DFT results

When ordered PbTe$_{0.75}$S$_{0.25}$ (space group Pm-3m) is calculated with PBEsol, the Voigt–Reuss–Hill shear modulus is 27.75 GPa, the Young's modulus (Voigt–Reuss–Hill average) is 69.85 GPa, the max. Γ phonon freq. (computed cell) is 95.84 cm⁻¹, the ν (Hill average) is 0.259, the longitudinal sound speed in the polycrystalline material is 3.228 km s⁻¹ and the v$_{t}$ (polycrystal) is 1.842 km s⁻¹.
When CoNbSn (space group F-43m) is calculated with PET-OMat-S (machine-learned potential), the atomic volume is 17.8 Å³/atom. As measured, it has a volume of 17.57 Å³/atom (diffraction).
We ran PET-OMAD-S (machine-learned potential) on ordered Nb$_{0.5}$Ta$_{0.5}$Ru (space group Fm-3m) (remark: without LO-TO splitting) and found that its highest phonon wavenumber at q = 0 (without LO–TO splitting) is 184 cm⁻¹.
When AsBa$_{2}$Bi$_{3}$Mg$_{4}$ (space group Cm) is calculated with PET-OMAD-S (machine-learned potential), the heat of formation is -0.70 eV atom⁻¹.